Simulation summary

crystal & space group & system & method & remark & theoretical energy band gap [eV] & experiment \\
\hline
IrAl3 & P2/c, no. 13 & keeping the AgAl3 lattice & hybrid DFT (HSE06) & - & 0.00 & - \\
RuB & P-6m2 & +3.6% biaxial strain in the (11-20) plane & WC & - & 0.00 & - \\
strontia & P42/mnm, no. 136 & keeping the BaO lattice & TASK & - & 4.34 & unstrained SrO (Fm-3m): band gap 5.8 eV \\
SrMg3SnN4 & Cm, no. 8 & biaxial ε∥ = +2.25%, (001) plane & hybrid DFT (HSE06) & - & 2.12 & - \\
ScIn2AlN4 & Cmmm, no. 65 & -3% [001] uniaxial strain, lateral dimensions fixed & DFT (PBEsol) & - & 1.15 & - \\
La2ZnTiO6 & R-3 & - & hybrid DFT (HSE06) & - & 4.93 & La2ZnTiO6 (P21/c): band gap 3.9 eV (powder, diffuse reflectance) \\
Pt2SSe & P-4m2 & -2% uniaxial strain along [110] & r2SCANh & - & 1.21 & - \\
Ga4PN3 & P63mc, no. 186 & - & GW (G0W0@r2SCAN) & - & 1.92 & - \\
SnGe4Se4Te & R3m, no. 160 & - & DFT (r2SCAN) & - & 0.27 & - \\
CsScS2 & C2/c, no. 15 & - & GW (G0W0@HSE06) & - & 4.87 & - \\
Sc3Ag2Zn3 & P-62m & - & hybrid DFT (HSE06) & - & 0.00 & - \\
Zr2Cd & I4/mmm & - & hybrid DFT (HSE06) & - & 0.00 & - \\
KRbAl2S4 & Pm & - & DD-PBE0 & - & 5.55 & - \\
Y2Mn2CSi2 & C2/m & at 1.5 GPa & rMS-RPBEl & - & 0.00 & - \\
Sr2Au2AsPO8 & Amm2, no. 38 & - & DD-RSH-CAM+SOC & - & 4.19 & - \\
Pt & Fm-3m & +2% uniaxial strain along [001] & SCAN & - & 0.00 & unstrained Pt (Fm-3m): band gap 0 eV (a metal, no gap) \\
AgCd2InO4 & I-42m & - & DFT (r2SCAN) & - & 0.00 & - \\
Ti6AlSn & P4/mmm, no. 123 & - & BEEF-vdW & - & 0.00 & - \\
K3ZnF6 & P-1, no. 2 & biaxial ε∥ = +3%, (001) plane & hybrid DFT (HSE06) & doubtful: a missing or small moment may come from starting with too little spin, or none & 0.00 & - \\
RbCsZnO2 & I4mm, no. 107 & - & GW (G0W0@HSE06) & - & 4.37 & - \\
Sr4Ta2O9 & P63/m, no. 176 & - & r2SCANh+SOC & - & 5.74 & Sr4Ta2O9 (cubic): band gap 4.81 eV (powder) \\
Zr6In3C2As & Cm, no. 8 & - & hybrid DFT (HSE06) & - & 0.00 & - \\
AgCuAl6 & Cmmm, no. 65 & - & rSCAN & - & 0.00 & - \\
NbNiCuAl & P63mc & on the lattice of ZrNiCuAl & hybrid DFT (HSE06) & - & 0.00 & - \\
CaAu2Sn2 & P21/m, no. 11 & - & DFT (PBEsol) & - & 0.00 & - \\
Hf2CrN3 & Immm & - & DFT (r2SCAN) & - & 0.00 & - \\
Ta2FeCoPd4 & Cmmm, no. 65 & - & DFT (PBEsol) & - & 0.00 & - \\
SrTaNO2 & P4mm, no. 99 & keeping the BaTaNO2 lattice & DFT (PBEsol) & doubtful: two programs disagree under PBEsol & 0.94 & unstrained SrTaNO2 (perovskite, I4/mcm): optical gap 2.1 eV (powder, 298 K, diffuse reflectance onset) \\
CsRbZn2Bi2 & P4mm & - & r2SCAN-L & - & 0.00 & - \\
WMoSi2 & P4mm, no. 99 & - & MS-B86bl & - & 0.00 & - \\
Rb2KAu3Sb2 & R-3m, no. 166 & under 2 GPa & DFT (r2SCAN) & - & 1.24 & - \\
MgZnO2 & P-6m2, no. 187 & - & PBEsol+D3(BJ) & - & 1.22 & Mg0.5Zn0.5O (alloy): band gap 4.5 eV (film, metastable solid solution) \\